Ruddlesden-Popper O₄Sr₂Ti [I4/mmm], biaxial ε∥ = +1%, (110) plane by DFT-PBE -> atomic volume 14 Å3/atom [expt.: unstrained O4Sr2Ti (I4/mmm): volume 13.58 Å³/atom (diffraction)]
CSi [P6₃/mmc], at a pressure of 2 GPa by vdW-DF2 -> atomic volume 15 Å3/atom [expt.: CSi (R3m) at ambient pressure: volume 10.33 Å³/atom (diffraction)]
Co₃FeMnNi₃ [P4mm], uniaxially strained by +1% along [110] by MEAM (force field) -> atomic volume 11 Å3/atom
beta-Br₈Nb₃, biaxial ε∥ = +1%, (0001) plane by DFT (LDA) -> atomic volume 25 Å3/atom [expt.: unstrained Br8Nb3 (R-3m): volume 25.64 Å³/atom (diffraction)]
GeN₂Zn [R3m] by vdW-DF-cx -> atomic volume 12 Å3/atom [expt.: GeN2Zn (Pna21): volume 11.40 Å³/atom (diffraction)]
ordered Si₀.₂₅Ge₀.₇₅ [P3m1], biaxial ε∥ = +0.75%, (0001) plane by Tersoff (force field) -> atomic volume 22 Å3/atom
rock-salt HfN by DFT-r2SCAN -> atomic volume 12 Å3/atom [expt.: volume 11.53 Å³/atom (diffraction)]
CuO [P42/mmc], +1.2% biaxial strain in the (001) plane by DFT-PBEsol -> atomic volume 11 Å3/atom [expt.: unstrained CuO (C2/c): volume 10.13 Å³/atom (diffraction)]
ordered Si₀.₅Sn₀.₅ [Cm], biaxial ε∥ = -0.75%, (001) plane by GFN1-xTB (tight binding) -> atomic volume 27 Å3/atom
OZr₃ [R3̄c] by PET-MAD-S 1.6 (machine-learned potential) -> atomic volume 18 Å3/atom [expt.: volume 17.83 Å³/atom (diffraction)]
HfZrTa2S8 [P2/m], -3% uniaxial strain along [010] by PBE+D3(BJ) -> atomic volume 19 Å3/atom
B₂Mn [P6/mmm] by DFT-PBEsol (remark: not the ground state) -> atomic volume 7 Å3/atom [expt.: volume 7.92 Å³/atom (diffraction)]
Ge₁₃Pb₃ [P3m1], at a pressure of 1 GPa by PET-OMat-S (machine-learned potential) -> atomic volume 27 Å3/atom
Li3Ag3Sn2 [R3m], +1% uniaxial strain along [1-100] by DFT-r2SCAN -> atomic volume 18 Å3/atom
BiKMg [P4/nmm] by AM05 -> atomic volume 34 Å3/atom
Mo₃S₅Se₃W [P3m1], biaxial ε∥ = +1.6%, (0001) plane by PBE+D3(BJ) -> atomic volume 19 Å3/atom
ZB InP, biaxial ε∥ = +1%, (001) plane by DFT-PBE -> atomic volume 27 Å3/atom [expt.: unstrained InP (F-43m): volume 25.41 Å³/atom (diffraction)]
Ga₄Pd₄SrZr [P4mm] by MACE-MPA-0 (machine-learned potential) -> atomic volume 19 Å3/atom
NaS₂Sn [Fd3̄m] by DFT-PBEsol -> atomic volume 21 Å3/atom
N₁₁Si₆Y₃ [P4bm], biaxial ε∥ = +1%, (001) plane by MACE-MPA-0 (machine-learned potential) -> atomic volume 12 Å3/atom
GaSb [I4̄m2], at a pressure of 0.5 GPa by MACE-MPA-0 (machine-learned potential) -> atomic volume 24 Å3/atom
S₃SeTe₂Zn₆ [Pmm2] by DFT (LDA) -> atomic volume 22 Å3/atom
S [P3₁21], biaxial ε∥ = +2.25%, (0001) plane by PBE+D3(BJ) -> atomic volume 25 Å3/atom [expt.: unstrained S (Fddd): volume 25.76 Å³/atom (298 K, diffraction)]
LiC [Immm] by PBE+D3(BJ) -> atomic volume 11 Å3/atom [expt.: volume 11.99 Å³/atom (diffraction)]